Simulation summary

r2SCAN predicts that the (01-1) surface of Fe3Al3Si2 (space group P-1) has a surface energy of 1.92 J/m². a hybrid's calculation of manganese's light (HSE06 ΔSCF on r²SCAN+U's structure, scaled to measurement) gives CsMgPO₄ (space group Pnma) an energy of Mn²⁺'s emission of 2.04 eV. r²SCAN+rVV10 gives a CdSiP₂(100) slab (space group P4₁2₁2) an ionization potential of 5.52 eV. r2SCAN predicts that Al₂Ge₂O₇ (space group Fdd2) has a formation energy of -2.44 eV per atom. a learned potential, on a structure that the potential relaxed and DFT didn't predicts that Ni₄Cd₃Sn (space group Im3̄m) has a volume by a learned potential, on a structure that it relaxed and DFT didn't of 14.72 Å³ per atom, a formation energy by a learned potential, on a structure that it relaxed and DFT didn't of -0.092 eV per atom and an energy above rivals by a learned potential, on a structure that it relaxed and DFT didn't of 59 meV per atom. r²SCAN+rVV10 gives a HgZn₃Te₄(010) slab (space group Pmn2₁) a semilocal electron affinity of 4.07 eV and a semilocal ionisation energy of 5.25 eV. r2SCAN gives Pt₄Ga₃Ge₄ (space group P6₃/mmc) a formation energy of -0.46 eV per atom. r2SCAN predicts that Hf₃TiO₆ (space group Cmm2) has a net magnetic moment of 0.00 μB per atom.